{"formula": "Zr2PdSi2", "sg": "Immm", "xc": "LDA", "mean density of states in a window of roughly ±0.2 eV centred on EF [states/eV per atom]": 0.644}
{"formula": "LaTaN2O", "sg": "Fmmm", "observed": "LaTaN2O (alloy, Imma): band gap 2.0 eV (optical measurement)", "xc": "SCAN", "theoretical Eg^dir [eV]": 1.050}
{"formula": "FeMn5", "sg": "P4/mmm", "xc": "PBEsol", "remark": "doubtful; without LO-TO splitting", "top zone-centre optical mode [1/cm]": 293}
{"formula": "Co2Ag3Al3", "sg": "P4/mmm", "xc": "PBEsol", "remark": "without LO-TO splitting", "top zone-centre optical mode [1/cm]": 316}
{"formula": "RuPd2Pt6", "sg": "Immm", "xc": "PBEsol+DMFT", "largest local d moment surviving at long times in the paramagnet [μB]": 0.775, "highest instantaneous on-site magnetic moment of the d electrons [μB]": 1.743, "quasiparticle mass enhancement": 1.195}
{"formula": "V3W4", "sg": "R-3", "xc": "r2SCAN", "volume [Å^3/atom]": 14.7}
{"formula": "C3H6N8", "sg": "P-1", "xc": "r2SCAN+D4", "remark": "doubtful", "orientationally averaged effective hole mass (harmonic average) [m₀]": 2.804}
{"formula": "Hf4MnRh3", "sg": "P4/mmm", "xc": "r2SCAN+rVV10+SOC", "theoretical band gap Eg [eV]": 0.00}
{"formula": "Ba4SbTe2Cl", "sg": "I4/mmm", "xc": "SG4", "softest optical mode frequency at q = 0 (negative if unstable) [1/cm]": 33.85}
{"formula": "Ni7Sn", "sg": "Fm-3m", "xc": "PBEsol", "mean density of states in a window of roughly ±0.2 eV centred on EF [states/eV per atom]": 1.416, "spin polarization near the Fermi level [%]": -59.88, "largest on-site spin moment [μB]": 0.552}
{"formula": "PtTi", "sg": "P213", "observed": "PtTi (Pm-3m): volume 16.26 Å³/atom (diffraction)", "xc": "PBEsol", "volume [Å^3/atom]": 15.7}
{"formula": "InGa2AlP2N2", "sg": "P2", "xc": "r2SCAN", "lattice parameter a [Å]": 5.092, "b [Å]": 5.043, "unit-cell edge length c [Å]": 5.105, "ρ [g/cm3]": 4.703, "mean nearest-neighbor separation [Å]": 2.104, "angle between the a and c axes of the conventional cell [deg]": 91.36}